GGA-PBE gives Ca₂CuO₃ in Immm, No. 71 a formation energy per atom of -2.17 eV atom⁻¹. GGA-PBE gives ZnSO4·7H2O in P212121 a G (polycrystalline average) of 11.5 GPa, an isotropic Young's modulus of 29.9 GPa, an isotropic transverse contraction ratio of 0.296, an elastic constant C11 of 38.4 GPa, an elastic constant C12 of 19.0 GPa and an elastic constant C13 of 17.6 GPa. G0W0 from PBE predicts that Tl₂TeBr₆ in P4/mnc, No. 128 (at the r2SCAN+rVV10 geometry) has a calculated E_g (direct) of 3.35 eV. As measured, it has an optical gap of 2.06 eV (optical). OFR2 predicts that filled skutterudite CeOs₄P₁₂ has an elastic constant C33 of 360 GPa, an elastic constant C44 of 122 GPa and an elastic constant C66 of 122 GPa. HSEsol predicts that Ca₂Ge in Pnma, No. 62 has a calculated E_g (direct) of 0.71 eV. HSEsol predicts that Ag₂MoI₄O₁₄ in C2/c, No. 15 has an atomic volume of 14.2 Å3/atom. Measurements on it find a volume of 14.80 Å³/atom (293 K, diffraction). B3LYP predicts that C11b Hf₂Cu has an atomic volume of 19.4 Å3/atom. In experiments on Hf2Cu (I4/mmm), the volume is 18.64 Å³/atom (diffraction). revPBE gives AuSe in C2/m, No. 12 (remark: it relaxed far from the starting structure) an atomic volume of 46.5 Å3/atom. In experiments on it, the volume is 23.02 Å³/atom (diffraction).